Q: What does r2SCAN+D4 give for GaAs [P42/mnm] (+1.2% biaxial strain in the (001) plane)?
A: The theoretical bandgap energy is 0.96 eV.
Experimentally, GaAs (phase not stated) has a band gap of 1.43 eV (low-temperature grown).

Task: estimate the rMGGAC result for As2OSSe [P1].
Answer: directional harmonic mean hole mass ⟨1/m_h*⟩⁻¹ 0.482 mₑ

Task: estimate the GGA-PBEsol result for Sn2Bi2Te4S [Cm].
Answer: highest zone-center phonon frequency of the computed cell 204.1 cm-1

Task: estimate the GGA-PBEsol result for ordered Nb0.5Ta0.5B [Pmc21].
Answer: softest optical mode frequency at q = 0 (negative if unstable) 161.3 cm-1, EPC constant λ 0.197 and conduction-electron mean free path at room temperature 17.32 nm

Task: estimate the r²SCAN result for Ba4Cd2BiAsSb2 [Pm].
Answer: theoretical bandgap energy 0.59 eV

Task: estimate the r²SCAN result for Nb10PbSn [C2/m].
Answer: shortest bond length from Nb to its first coordination sphere 2.828 angstrom and distance from niobium to the furthest atom in its first coordination sphere 3.526 angstrom

Q: What does GGA-PBEsol give for Cs6OTe2 [P-3m1]?
A: The modulus of rigidity (Hill average) is 7.60 GPa, the Young's modulus (Voigt–Reuss–Hill average) is 19.39 GPa, the single-crystal elastic constant C11 is 28.06 GPa, the single-crystal elastic constant C12 is 8.28 GPa and the single-crystal elastic constant C13 is 8.51 GPa.

Task: estimate the HSE result for BeO4Zn3 [I-42m] (pressurized to 2.5 GPa).
Answer: theoretical lowest direct band-gap energy E_dir 3.415 eV

Task: estimate the PET-MAD-S 1.6 (machine-learned potential) result for InRu6V4Zn [I4/mmm].
Answer: ΔH_f -0.32 eV/atom

Task: estimate the HSE result for hcp Ir [P63/mmc] (+1.2% biaxial strain in the (11-20) plane).
Answer: theoretical bandgap energy 0.00 eV
Experiment gives unstrained Ir (Fm-3m) a band gap of 0 eV (a metal, no gap).

Task: estimate the HSE result for AsBeNa [P-6m2] (using the NaBeP cell parameters).
Answer: nearest-neighbor distance averaged over all atoms 2.436 angstrom and average As-site bond length (3 nearest neighbors) 2.112 angstrom

Q: What does GGA-PBEsol give for RuCoNiAl3 [P3m1]?
A: The ΔH_f is -0.65 eV/atom.